Calculated properties

Within DFT (r2SCAN), BaSbO$_3$ (R3, No. 146) (remark: without LO-TO splitting) is found to have a highest zone-center phonon of 676 cm⁻¹. Measurements on BaSbO3 (breathing-distorted cubic perovskite, Fm-3m) find a highest zone-centre phonon of 672 cm⁻¹ (powder, Raman scattering).
CuAu-ordered CuAlSe2 (P-4m2) was studied in rev-vdW-DF2 (remark: without LO-TO splitting), where its highest zone-center phonon equals 360 cm⁻¹.
MgPb3Sn2S6 (P3m1) (on the lattice of MgPb3Sn2Se6) was studied in DFT (PBEsol) (remark: without LO-TO splitting), where its highest zone-center phonon equals 249 cm⁻¹.
V$_5$Mo intermetallic (P$\bar{3}$m1, No. 164) was studied in hybrid DFT (HSE06) (remark: without LO-TO splitting), where its highest zone-center phonon equals 296 cm⁻¹.
Within DFT (PBEsol), YNiHgSi$_2$ (yttrium nickel mercury silicide) (I$\bar{4}$m2, No. 119) (remark: without LO-TO splitting) is found to have a highest zone-center phonon of 480 cm⁻¹.
Ga6Si5 (R-3c) was studied in PET-MAD-S 1.6 (machine-learned potential) (remark: without LO-TO splitting), where its highest zone-center phonon equals 429 cm⁻¹.
Within DFT (r2SCAN), Ag$_3$AlGa$_2$O$_6$ (silver aluminum gallium oxide) (C2/m, No. 12) (+2% uniaxial strain along [001]) (remark: without LO-TO splitting) is found to have a highest zone-center phonon of 672 cm⁻¹.
Within hybrid DFT (HSE06), FeB-type TiSi (Pnma) (-0.5% biaxial strain in the (001) plane) (remark: without LO-TO splitting) is found to have a highest zone-center phonon of 480 cm⁻¹.
Sc$_2$Ni$_2$Si (scandium nickel silicide) (Immm, No. 71) (-0.75% biaxial strain in the (001) plane) was studied in SevenNet-l3i5 (machine-learned potential) (remark: without LO-TO splitting), where its highest zone-center phonon equals 403 cm⁻¹.
Nb$_2$Pd intermetallic (Fmmm, No. 69) (+1% biaxial strain in the (100) plane, other dimensions held) was studied in PET-MAD-S 1.6 (machine-learned potential) (remark: without LO-TO splitting), where its highest zone-center phonon equals 207 cm⁻¹.
ε1-Cu3Ge (Pmmn) (+1.5% biaxial strain in the (001) plane, other dimensions held) was studied in DFT (r2SCAN) (remark: without LO-TO splitting), where its highest zone-center phonon equals 220 cm⁻¹.
Within DFT (r2SCAN), Nb$_7$Cu intermetallic (P4/mmm, No. 123) (remark: without LO-TO splitting) is found to have a highest zone-center phonon of 248 cm⁻¹.
Mo$_2$Ru$_3$Cu$_2$Rh intermetallic (Amm2, No. 38) was studied in PET-OMat-S (machine-learned potential) (remark: without LO-TO splitting), where its highest zone-center phonon equals 243 cm⁻¹.
SnSi6C (Pm) (-1.5% biaxial strain in the (100) plane) was studied in PET-OMat-S (machine-learned potential) (remark: without LO-TO splitting), where its highest zone-center phonon equals 722 cm⁻¹.
Within HSE03, LaIr$_2$B$_2$N (I4/mmm, No. 139) (remark: without LO-TO splitting) is found to have a highest zone-center phonon of 1100 cm⁻¹.
Within DFT (PBEsol), Pb$_2$Mg$_2$S$_3$Se (Pmm2, No. 25) (remark: without LO-TO splitting) is found to have a highest zone-center phonon of 327 cm⁻¹.
Pd3Zn (Pm-3m) (+0.75% biaxial strain in the (001) plane) was studied in HSE12 (remark: without LO-TO splitting), where its highest zone-center phonon equals 223 cm⁻¹.
Within DFT (PBEsol), ordered Ba$_{0.8}$Ca$_{0.2}$Se (R$\bar{3}$m, No. 166) (remark: without LO-TO splitting) is found to have a highest zone-center phonon of 213 cm⁻¹.
Within DFT (PBEsol), Sr$_2$Cd$_2$SiGe (P4mm, No. 99) (on the lattice of Sr2Mg2SiGe) (remark: without LO-TO splitting) is found to have a highest zone-center phonon of 218 cm⁻¹.
Within DFT (PBEsol), Mg$_3$BN$_3$ (P4/mmm, No. 123) (at 8 GPa) (remark: without LO-TO splitting) is found to have a highest zone-center phonon of 1785 cm⁻¹.
Within SOGGA11, Ga2AlNAs2 (I-4m2) (at 5 GPa) (remark: without LO-TO splitting) is found to have a highest zone-center phonon of 471 cm⁻¹.
cubic TiS$_2$ was studied in hybrid DFT (HSE06) (remark: without LO-TO splitting), where its highest zone-center phonon equals 394 cm⁻¹.
Hg3ZnS4 (P-43m) was studied in DFT (PBEsol) (remark: without LO-TO splitting), where its highest zone-center phonon equals 292 cm⁻¹.
BaAlAu$_2$Zn intermetallic (I$\bar{4}$m2, No. 119) was studied in MACE-MPA-0 (machine-learned potential) (remark: without LO-TO splitting), where its highest zone-center phonon equals 217 cm⁻¹.